Simulation summary

With PBEsol on HSE06 bands with spin–orbit coupling, we obtain for BeZnSe₂ in R3m, No. 160 (+1.5% (0001) biaxial strain) an electron mobility (directional average, 300 K) of 187.5 cm² V⁻¹ s⁻¹, a mean electron mobility in the plane of strain at 300 K of 183.3 cm² V⁻¹ s⁻¹, a μ_e at 300 K (⊥ strained plane) of 195.9 cm² V⁻¹ s⁻¹, a 300 K hole mobility μ_p, avg. over crystal directions of 109.3 cm² V⁻¹ s⁻¹, an average hole mobility in the strained plane at 300 K of 136.1 cm² V⁻¹ s⁻¹ and a hole drift mobility perpendicular to the plane of strain (T = 300 K) of 55.69 cm² V⁻¹ s⁻¹.

With DFT-PBE, we obtain for Ga₃P₂As in P3m1, No. 156 a volume of 22.2 Å^3/atom.

Calculations on CaCN2 in R-3m with PET-OMat-S (machine-learned potential) yield an E_f of -0.98 eV per atom. In the lab, it shows a formation enthalpy of -350.6 kJ/mol (F5_1, 298 K).

With DFT-PBEsol, we obtain for CuIr in P4/mmm, No. 123 a volume of 12.8 Å^3/atom.

Calculations on zinc-blende InP in F-43m (at 4 GPa) with GFN1-xTB (tight binding) yield a volume of 25.3 Å^3/atom. Measurements on InP (F-43m) at ambient pressure find a volume of 25.41 Å³/atom (diffraction).

Calculations on cubic zinc telluride with vdW-DF-cx yield a volume of 29.2 Å^3/atom. When it is measured, the volume is 28.22 Å³/atom (diffraction).

Calculations on B4AsN3 in P-43m with DFT-PBE (remark: doubtful: it includes the strain energy of another functional's geometry) yield an energy of mixing ΔE_mix (reference states: BN and BAs, both in space group F-43m) of 666.4 meV per atom.

Calculations on α-magnesium hydride with DFT (LDA) yield a volume of 9.7 Å^3/atom. Experimentally, it has a volume of 10.27 Å³/atom (diffraction).

With DFT-r2SCAN, we obtain for TaNbB₂ in P4/mmm, No. 123 (fixed TaNbC₂ cell) an electronic density of states near the Fermi level (within about 0.2 eV) of 0.174 states/eV per atom and a Fermi velocity averaged over the Fermi surface of 5.966 10⁵ m/s.

With DFT-PBEsol, we obtain for breithauptite (nickel antimonide) an electronic density of states near the Fermi level (within about 0.2 eV) of 0.509 states/eV per atom, a polarization-averaged intraband plasma energy of 6.345 eV, a basal-plane Drude plasma energy ħω_p of 6.516 eV, a Drude plasma energy ħω_p along the c axis of 5.988 eV, a bulk resistivity × MFP, directional mean of 9.735 10⁻¹⁶ Ω m² and a basal-plane resistivity scaling figure of merit (ρ_0λ) of 9.514 10⁻¹⁶ Ω m².

Calculations on TiSi₂C₃ in I-4m2, No. 119 (+3% (001) biaxial strain) with DFT-PBEsol yield a computed E_g of 0.77 eV.

With HSE06@PBE, we obtain for CuAu-ordered GaAlN2 in P-4m2 a computed E_g of 4.17 eV.

With optB86b-vdW, we obtain for rock salt yttrium arsenide in Fm-3m, No. 225 (-1.5% (001) biaxial strain) a volume of 23.6 Å^3/atom. In the lab, unstrained YAs (Fm-3m) shows a volume of 24.21 Å³/atom (diffraction).

Calculations on zinc blende cadmium selenide (-0.8% axial strain in the [001] direction) with rSCAN yield a volume of 28.7 Å^3/atom. As measured, unstrained CdSe (P63mc) has a volume of 28.05 Å³/atom (diffraction).

With DFT-PBEsol, we obtain for NaAlSi in P4/nmm (remark: doubtful) a phonon contribution to the basal-plane electrical resistivity at 300 K of 63.57 μΩ-cm, a phonon-induced electrical resistivity in the c direction at 300 K of 1962 μΩ-cm, a total EPC strength λ of 0.313 and an electron mean free path at 300 K of 7.171 nm. In experiments on NaAlSi (P4/nmm), the resistivity is 900 μΩ cm (anti-PbFCl type, tetragonal, single crystal, in the basal plane, 300 K, four-terminal resistivity) and the resistivity is 19700 μΩ cm (tetragonal anti-PbFCl type, along c, 300 K, electrical transport).

With DFT-PBEsol, we obtain for NiCuAl₂ in P4/mmm, No. 123 (fixed PtCuAl₂ cell) (remark: without LO-TO splitting) a highest-frequency Γ mode without LO–TO splitting of 298 cm⁻¹.